First-principles data

PBEsol gives ordered Zn0.5Hg0.5S (Pmn2_1, no. 31) (+1.5% biaxial strain parallel to (001)) an E_strained − E_unstrained of 3.254 meV atom⁻¹ and a mean biaxial stress (tension positive) of 1.541 GPa.

MACE-MPA-0 (machine-learned potential) gives Na2AgAuSe2 (P-6m2, no. 187) a lowest optical-branch frequency at the BZ center (negative for an imaginary mode) of 26.98 cm⁻¹.

rev-vdW-DF2 predicts that TlTeS (P1) (remark: without LO-TO splitting) has a highest phonon wavenumber at q = 0 (without LO–TO splitting) of 286 cm⁻¹.

PBEsol gives Ba2Ga3Si3In2 (C2, no. 5) an average DOS within approximately ±0.4 eV of the Fermi level of 0.341 states/eV per atom and a ΔE_mix vs. I4mm BaGa3In and I4mm BaSi3In of 19.76 meV atom⁻¹.

SG4 predicts that Na2Li2BaP2 (R-3m, no. 166) (remark: without LO-TO splitting) has a highest phonon wavenumber at q = 0 (without LO–TO splitting) of 360 cm⁻¹.

SevenNet-0 (machine-learned potential) predicts that VWIr2 (Cmmm, no. 65) has a Voigt–Reuss–Hill shear modulus of 70.53 GPa, a Young's modulus (Voigt–Reuss–Hill average) of 196.4 GPa, a ν (Hill average) of 0.393, an aggregate compressional wave velocity V_P of 4.778 km s⁻¹, a shear sound speed (polycrystalline) of 2.010 km s⁻¹ and a θ_D from elastic constants of 276.1 K.

MACE-MPA-0 (machine-learned potential) predicts that CrCu3Te4 (P-43m, no. 215) has a ν (Hill average) of 0.258, an aggregate compressional wave velocity V_P of 2.722 km s⁻¹, a shear sound speed (polycrystalline) of 1.555 km s⁻¹ and a θ_D from elastic constants of 171.7 K.

LDA (VWN) predicts that ErIrSi3 (I4mm) has a net magnetization of 0.48 Bohr magnetons per atom.

PBEsol predicts that ceria (CeO2) (Fm-3m) (-0.75% uniaxial strain along [001]) has an E_strained − E_unstrained of 0.807 meV atom⁻¹ and a uniaxial stress (+ tensile, − compressive) of -2.314 GPa.

r2SCAN+rVV10 predicts that Rh5Pt (Cmmm) has a heat of formation of -0.02 eV/atom.

PET-OMAD-S (machine-learned potential) predicts that Pd2SO (Fmmm, no. 69) has a shear sound speed (polycrystalline) of 1.734 km s⁻¹ and a θ_D from elastic constants of 237.2 K.

PET-OMat-S (machine-learned potential) predicts that ordered PbSnSe0.5S0.5Te (P2/m, no. 10) has a heat of formation of -0.40 eV/atom.

HLE16 gives InNH2 (P3m1, no. 156) a calculated E_g^dir of 2.929 eV.

r2SCAN predicts that CaPdAl6 (P4/mmm, no. 123) has a cell volume per atom of 19.3 A^3/atom.

PBEsol predicts that Zn2SnPbSb4 (I-4, no. 82) (pressurized to 1.5 GPa) has a lowest optical-branch frequency at the BZ center (negative for an imaginary mode) of 33.04 cm⁻¹.

r2SCAN gives IrPtSn4 (P4/mmm, no. 123) (+1.6% biaxial strain parallel to (001)) a cell volume per atom of 22.3 A^3/atom.

PET-OMat-S (machine-learned potential) predicts that YSi (P21/m) has a cell volume per atom of 21.7 A^3/atom.

r2SCAN predicts that CuNiO2 (C2/m) (+1% biaxial strain in the (001) plane) (remark: doubtful) has a largest atomic spin magnetic moment of 1.562 μB, an E_strained − E_unstrained of 1.736 meV atom⁻¹ and a mean biaxial stress (tension positive) of 2.890 GPa.

LDA predicts that ordered CaHf0.5Zr0.5Sb2 (P2/m, no. 10) has a calculated VBM–CBM gap of 0.00 eV.

DD-RSH-CAM predicts that AgZnAsO4 (I-4, no. 82) has a calculated VBM–CBM gap of 4.83 eV.

LDA gives BaScSiF (P4/nmm, no. 129) (+0.75% biaxial strain parallel to (100)) a calculated VBM–CBM gap of 0.43 eV.

PBEsol gives CsScS2 (P6_3/mmc, no. 194) (uniaxially strained by -3% along [1-100]) an E_strained − E_unstrained of 5.424 meV atom⁻¹ and a uniaxial stress (+ tensile, − compressive) of -2.264 GPa.

r2SCAN predicts that ZrNiCuZn (F-43m, no. 216) (using the TiNiCuZn cell parameters) has a net magnetization of 0.00 Bohr magnetons per atom.

mBJ gives CaHgI2 (R-3m, no. 166) an effective mass of electrons of 1.10 m₀.

r2SCAN predicts that CoNi5 (P4/mmm, no. 123) (uniaxially strained by +0.8% along [110]) has an average DOS within approximately ±0.2 eV of the Fermi level of 1.068 states/eV per atom, a spin polarization near the Fermi level of -75.59 %, a largest atomic spin magnetic moment of 1.983 μB, an E_strained − E_unstrained of 0.364 meV atom⁻¹ and a uniaxial stress (+ tensile, − compressive) of 1.337 GPa.

r2SCAN gives HfAg2 (P6/mmm, no. 191) a phonon contribution to the basal-plane electrical resistivity at 300 K of 25.22 μΩ cm, a phonon-limited resistivity along the c axis at 300 K of 14.40 μΩ cm, an electron-phonon coupling parameter of 0.480 and an electron mean free path λ (300 K) of 6.233 nm.

HSE06 gives AlInGa2As3Sb (Amm2) a cell volume per atom of 25.8 A^3/atom.

r2SCAN predicts that YRuZn2 (I4/mmm, no. 139) has a resistivity–mean free path product in the basal plane of 13.36 10⁻¹⁶ Ω m² and an out-of-plane (c-axis) ρλ product of 16.12 10⁻¹⁶ Ω m².

RPA@r2SCAN gives InMg (P4/mmm) a heat of formation of -0.10 eV/atom.

r2SCAN gives δ-AuSn a cell volume per atom of 23.0 A^3/atom. As measured, it has a volume of 22.35 Å³/atom (diffraction).

PBEsol predicts that Zn3Ag (Cmmm, no. 65) has a cell volume per atom of 14.6 A^3/atom.

LDA predicts that anti-CdI2-type dititanium monoxide (uniaxially strained by -1% along [1-100]) has a lowest optical-branch frequency at the BZ center (negative for an imaginary mode) of 161.8 cm⁻¹.